DFT results

compound & symmetry & case & method & remark & result & experiment \\
\hline
Cs5RbBr6 & P2/m & - & GW (G₀W₀@PBE) & - & computed VBM–CBM gap 6.50 eV & - \\
ZrO$_2$ & Pca2$_1$ & -1% biaxial strain in the (001) plane & r2SCAN & - & average volume per atom 11.2 A^3/atom & unstrained ZrO2 (Pca21): volume = 11.28 Å³/atom (diffraction) \\
Au2ZnGeS4 & I-42m & - & MACE-MPA-0 (machine-learned potential) & - & average volume per atom 21.8 A^3/atom & - \\
β-Si$_3$N$_4$ & - & started as P63 & PBEsol & - & bulk modulus B 243 GPa & bulk modulus = 220 GPa (β, ceramic, isotropic polycrystal) \\
ordered Sn$_{0.25}$Si$_{0.75}$O$_2$ & Pmm2 & -2% uniaxial strain along [001] & PBE & - & average volume per atom 9.1 A^3/atom & - \\
B2 AlNi & - & - & PBEsol & - & average volume per atom 11.8 A^3/atom & volume = 11.96 Å³/atom (diffraction) \\
Au2GaAl3 & Pmmm & at 3 GPa & revPBE & - & average volume per atom 19.1 A^3/atom & - \\
NiMo$_3$ & Pm$\bar{3}$m & on the lattice of Fe3Ni & PBEsol & - & bulk modulus B 767 GPa & - \\
LiNbO2 & P63/mmc & -1.2% uniaxial strain along [0001] & GLLB-SC & - & CBM effective mass 1.56 m0 & - \\
Ga$_4$InAlP$_4$As$_2$ & Cm & - & GFN1-xTB (tight binding) & - & average volume per atom 22.9 A^3/atom & - \\
Al$_2$GaN$_3$ & P3m1 & - & PBE & without LO-TO splitting & highest Γ-point phonon frequency 762 cm-1 & - \\
ordered GaTe$_{0.5}$Se$_{0.5}$ & P3m1 & -1.2% biaxial strain in the (0001) plane & PBE+D3(BJ) & - & CBM effective mass 0.09 m0 & - \\
Mg$_3$PAs & Cmme & -2% biaxial strain in the (100) plane & PBEsol & - & computed lowest direct band-gap energy E$_{dir}$ 0.888 eV & - \\
ReW$_2$TaSe$_8$ & P$\bar{6}$m2 & - & PBE+D3(BJ) & - & density of states within about 0.4 eV of the Fermi energy 0.395 states/eV per atom; spin polarisation of the electronic states near the Fermi level 10.92 % & - \\
D019 Ti3Sn & P63/mmc & - & PBEsol & - & enthalpy of formation -0.35 eV per atom & - \\
AlCu$_2$Ag & P$\bar{6}$m2 & - & PBEsol & doubtful & density of states within about 0.2 eV of the Fermi energy 0.209 states/eV per atom & - \\